PtSe2 in R-3m by r²SCAN+D4 => formation energy per atom -0.44 eV/atom
O4OsRh in Cmmm by r²SCAN => mean atomic volume 10.6 A^3/atom
Cs2I6Pt in I4mm by HSE => calculated E_gap 0.82 eV; vs experimental value: Cs2I6Pt (Fm-3m): optical gap 1.3 eV (powder, UV-vis-NIR with integrating sphere)
CsPd5GaTe2 in P4/mmm by r²SCAN+rVV10 => magnetic moment per atom 0.00 Bohr magnetons per atom
SrAl2Te4 in I422 by r²SCAN+rVV10 => magnetic moment per atom 0.00 Bohr magnetons per atom
PbS3Sn in Pnma, temperature: 300 by self-consistent phonons (a learned potential corrected by r²SCAN+rVV10, on DFT's structure as the potential relaxed it when warm) => SCPH lowest static phonon frequency of the superlattice at 300 K with an interatomic potential corrected to the r2SCAN level 20 cm⁻¹, lowest static phonon frequency among unit-cell-doubling modes at 300 K from SCPH using an r²SCAN-corrected interatomic potential 20 cm⁻¹, lowest static optical phonon frequency at Γ (SCPH, r²SCAN-corrected potential, 300 K) 31 cm⁻¹, anharmonicity measure σ at 300 K from SCPH with an r2SCAN+rVV10-corrected potential 0.26, V(300 K) from SCPH with an ML potential corrected to r²SCAN 23.72 A^3/atom, vibrational free energy at 300 K from SCPH with an r2SCAN-corrected potential -25.0 meV per atom
GaKNa2O3 in Pnma by r²SCAN => static dielectric constant κ 13.2
AgPSr in P63/mmc by GGA-PBE => magnetic moment per atom 0.00 Bohr magnetons per atom
MnP-type PdGe in Pnma by r²SCAN => total solar absorptance of a smooth, flat surface 41 %, localized surface plasmon resonance quality factor −ε_1/ε_2 at 800 nm 0.00, R(800 nm) 55 %, visible light transmittance of a film 10 nm thick 20 %, variation of reflectance R with polarisation at 800 nm 12 points
K2MoO4 in C2/m by r²SCAN+rVV10 => static dielectric constant κ 6.5; vs experimental value: static permittivity 6.37 (at room temperature, by microwave dielectric resonance, on a polycrystal)
AlF4Na in C2/m by r²SCAN => magnetic moment per atom 0.00 Bohr magnetons per atom
KBaInBr4 in Pnma by r²SCAN+rVV10 => formation energy per atom -1.82 eV/atom
AgIP8 in Pc by r²SCAN => magnetic moment per atom 0.00 Bohr magnetons per atom
ClInS in Pmmn by HSE06+D3 => formation energy per atom -0.98 eV/atom
ordered Na0.5Li1.5Bi in P63/mmc by r²SCAN => mean atomic volume 23.3 A^3/atom
AlBiO6Te in Pna21 by a calculation of effective masses (r²SCAN on HSE06's structure, without spin-orbit coupling) => average effective mass of holes with the r²SCAN functional 1.61 m0, electron DOS mass 1.94 m0, lightest principal electron mass 0.93 m0, heaviest principal electron mass 1.62 m0, splitting between the lowest and next conduction bands at the conduction band minimum 0.36 eV, m*_DOS,h 1.61 m0
AlRhB2O6 in R-3, temperature: 300 by Boltzmann equation in PET-MAD, on a structure that the potential relaxed and DFT didn't => average κ_L at 300 K (MLIP, BTE) 40.05 W/m-K, BTE-calculated κ_latt in the direction of easiest heat flow at 300 K (ML interatomic potential) 44.17 W/m-K, Boltzmann-transport lattice thermal conductivity κ_l along the poorest-conducting direction at 300 K from a machine-learned force field 31.81 W/m-K, ratio of largest to smallest principal lattice thermal conductivity at 300 K from the phonon Boltzmann equation with a machine-learnt potential 1.39, average isotopically pure lattice thermal conductivity at 300 K (BTE, machine-learning potential) 40.35 W/m-K, MLIP-BTE average phonon linewidth normalized by frequency at 300 K 0.6 %
AlB2-type B2Cr by r²SCAN => largest atom-resolved magnetic moment 1.91 μB, magnetization 0.00 T, magnitude of the spin polarization at the Fermi level 0.0 %, energy change from FM to the most stable non-FM ordering -28 meV per magnetic atom; vs experimental value: ordered moment 0.5 μB (for Cr, in a cycloidal order, by neutron scattering, on a very thin sample)
HgTl3Bi in Cmmm by r²SCAN+rVV10 => formation energy per atom -0.02 eV/atom
O5V2 in C2 by r²SCAN => electronic contribution to the dielectric constant 7.06; vs experimental value: O5V2 (Pmmn): electronic permittivity 4
SSeTh in Pnma by r²SCAN => formation energy per atom -2.23 eV/atom
Ta2Si in I4/mcm by r²SCAN => crystallographic density D_x 13.49 g cm⁻³, ΔE vs. competing phases -4 meV per atom, cohesive energy E_c 7.47 eV/atom, Fermi-level density of states 0.47 per eV per atom; vs experimental value: density 13.54 g/cm³ (tetragonal, theoretical density)
Li2O3Pb in C2/c by r²SCAN, averaged at 300 K => direction-averaged hole mass 1.641 m0
PbS2Sr in P4/mmm by r²SCAN => mean atomic volume 27.1 A^3/atom
Ag2Sr in Imma by r²SCAN+rVV10 => formation energy per atom -0.26 eV/atom
Rb3CuSi4 in Pmmn by r²SCAN+rVV10 => magnetic moment per atom 0.00 Bohr magnetons per atom
Ga4LuMo2 in I4/mmm by r²SCAN => formation energy per atom -0.38 eV/atom
YSi3 in I4/mmm by r²SCAN => crystallographic density D_x 4.07 g cm⁻³, ΔE vs. competing phases 161 meV per atom, cohesive energy E_c 4.85 eV/atom, Fermi-level density of states 0.34 per eV per atom
Al3Ga2Pt3Si in Imm2, wavelength: 532, thickness: 10 by PBEsol, for the best-conducting or the mean polarisation => lowest plasmon energy (best-conducting or mean polarization) 16.60 eV
BiSn2Te2 in R3m by r²SCAN => crystallographic density D_x 7.32 g cm⁻³, ΔE vs. competing phases 146 meV per atom, cohesive energy E_c 2.73 eV/atom, Fermi-level density of states 0.51 per eV per atom
BLi3O8P2 in P-1 by r²SCAN => formation energy per atom -2.53 eV/atom
RbCuO in Cmcm by HSE06 with spin-orbit coupling => difference between the direct and fundamental band gaps (HSE06+SOC) 0.05 eV, E_g(HSE06) − E_g(HSE06+SOC) 0.00 eV